Calculations on Ga2S2Te [I41md] with DFT-LDA yield a volume of 24 Å³ per atom. Calculations on Ga3BP4 [P-4m2] (+2.25% biaxial strain in the (001) plane) with GFN1-xTB (tight binding) yield a volume of 20 Å³ per atom. With SevenNet-l3i5 (machine-learned potential), we obtain for Ir2Mn [Cmmm, no. 65] (uniaxial strain ∥ [010]: +1.2%) a volume of 14 Å³ per atom. Calculations on S4SeSn [P2/m, no. 10] (pressure: 8 GPa) with rVV10 yield a volume of 20 Å³ per atom. With DFT-LDA, we obtain for PdCu3 [I4/mmm] a volume of 12 Å³ per atom. As measured, PdCu3 (P4/mmm) has a volume of 12.50 Å³/atom (diffraction). Calculations on Au3SiSr2 [Pmm2, no. 25] with r2SCAN meta-GGA yield a volume of 25 Å³ per atom. With r2SCAN+D3(BJ), we obtain for BeAg2SnTe2Se2 [C2] a volume of 27 Å³ per atom. Calculations on GaRb2Se6Tl [Cm, no. 8] with HSE06 hybrid DFT yield a volume of 31 Å³ per atom. Calculations on Ge3HfO8 [P2/m, no. 10] with PET-OMat-S (machine-learned potential) yield a volume of 10 Å³ per atom. Calculations on Ba2P [Pnnm, no. 58] with r2SCAN meta-GGA yield a volume of 46 Å³ per atom. With HISS, we obtain for YRuCu [Imma] a volume of 17 Å³ per atom. Calculations on Li7O6Ta [R3, no. 146] (under biaxial strain of +2.4% in the (0001) plane) with r2SCAN meta-GGA yield a volume of 9 Å³ per atom.